Calculated properties

Formula  Space group  Case  Functional  Remark  Result  experiment
monoclinic Cr1 F1 K1 O2  P21/m, no. 11  -  r2SCAN meta-GGA  -  net magnetization 0.40 μB per atom  -
monoclinic Al1 As2 Ga1 In2 P2  Cm, no. 8  -  DFT (PBE)  -  E − E(Pm order, 62% unlike pairs) 5.818 meV/atom  -
monoclinic Ge1 O8 Ti1 Zr2  Cm, no. 8  at 20 GPa  r2SCAN meta-GGA  doubtful  directionally averaged hole effective mass (harmonic mean) 3.926 m0  -
monoclinic Ge1 N4 Si2  P21/m, no. 11  +1% uniaxial strain along [001]  GFN1-xTB (tight binding)  -  theoretical bandgap 3.58 eV  -
orthorhombic N8 Nb5 Ta3  Imm2, no. 44  +2.4% uniaxial strain along [001]  DFT (PBE)  -  average volume per atom 10.9 Å³ per atom  -
bcc Nb  -  -  AM05  -  average DOS within approximately ±0.2 eV of the Fermi level 1.475 states/eV per atom; average Fermi velocity 5.756 10⁵ m/s  -
rhombohedral Al3 Ga4 P7  R3m, no. 160  -  PET-MAD-S 1.6 (machine-learned potential)  -  Debye temperature (elastic) 458.1 K  -
monoclinic Ge1 O8 Si2 Zr1  C2, no. 5  -  rigid-ion Morse (force field)  without LO-TO splitting  top zone-centre optical mode 1051 cm⁻¹  -
Cs2AuSbBr6  P4/mmm  on the lattice of Cs2AuSbI6  r2SCAN meta-GGA  doubtful  density of states at the Fermi level 0.197 states/eV per atom  -
CuAu-ordered InGaSb2  -  +2.4% uniaxial strain along [100], other dimensions held  DFT (PBEsol)  -  theoretical bandgap 0.00 eV  unstrained Ga0.5In0.5Sb (alloy, F-43m): band gap = 0.43 eV
rhombohedral Al1 Sb1  R-3m, no. 166  at 2 GPa  rSCAN  -  average DOS within approximately ±0.2 eV of the Fermi level 0.490 states/eV per atom; average Fermi velocity 14.28 10⁵ m/s  -
hexagonal P1 W1  P-6m2, no. 187  -  PET-OMAD-S (machine-learned potential)  -  average volume per atom 14.2 Å³ per atom  P1 W1 (Pnma): volume = 14.39 Å³/atom (diffraction)
CrNbO4  Cmmm  -  DFT-LDA  -  average DOS within approximately ±0.2 eV of the Fermi level 0.247 states/eV per atom; spin polarisation in the vicinity of the Fermi level 69.74 %; maximum local spin moment 2.483 μB  -
B20 PtAl  -  at 12 GPa  r2SCAN meta-GGA  -  unit-cell parameter a 4.794 Å; calculated density 13.39 g cm⁻³; mean nearest-neighbor separation 2.562 Å; shortest Pt–neighbor distance in the first coordination shell 2.562 Å; maximum distance from Pt to its first-shell neighbors 2.576 Å; relative volume change -5.045 %  PtAl (P213) at ambient pressure: density = 12.8 g/cm³ (X-ray); PtAl (cubic chiral B20 (FeSi type), P213) at ambient pressure: a = 4.864 Å (300 K, powder XRD)
Lu3Sb5O12  I-43m  -  DFT (PBEsol)  -  average volume per atom 15.0 Å³ per atom  -
cubic KNbO3  -  +1.2% uniaxial strain along [111]  DFT (PBEsol)  -  theoretical bandgap 1.48 eV  -